* In3AlP3As [Pmm2], neutral As vacancy, 32-atom cell, from the pure elements: HSE06 (remark: doubtful: it includes the strain energy of another functional's geometry) defect formation energy 2.82 eV
* AlGaSc(0 1 0) [Pnma, no. 62], 8.1 Å film: LDA (remark: doubtful: it includes the strain energy of another functional's geometry) surface energy 1.61 J/m²
* BeGeN2(0 1 0) [Pna2_1, no. 33], 14.8 Å film: HSE06 theoretical smallest direct gap 4.027 eV [experimental value: bulk BeGeN2 (Pmc21): band gap = 4.9 eV (powder, diffuse reflectance)]
* Al3Mn2Ni [P4/mmm, no. 123]: MGGAC density of states within about 0.2 eV of the Fermi level 0.499 states/eV per atom, spin polarisation near the Fermi level -3.21 %, largest spin moment on one atom 3.191 μB
* NbTi3O8 [Pmm2], neutral Nb-on-Ti antisite (site 1 of 3), 24-atom cell: HSEsol density of states within about 0.4 eV of the Fermi level 0.333 states/eV per atom
* AlMo(1 0 0) [P4/nmm, no. 129], 6.4 Å film: WC work function 4.08 eV
* SiO2 (silica) [P1, no. 1], Mg_Si (site 2 of 4), 1 in 8: r2SCAN onset of strong absorption (10 per μm) 8.308 eV, reflectance at 589 nm 2.841 %, refractive index at 589 nm 1.313, extinction coefficient at 589 nm 0.236, refractive index at 193 nm 1.503, extinction coefficient at 193 nm 0.016
* Ti10CuSb5 [C2], neutral Ti vacancy (15-fold site), 32-atom cell, from the pure elements: r2SCAN+SOC (remark: doubtful: it includes the strain energy of another functional's geometry) defect formation energy 1.81 eV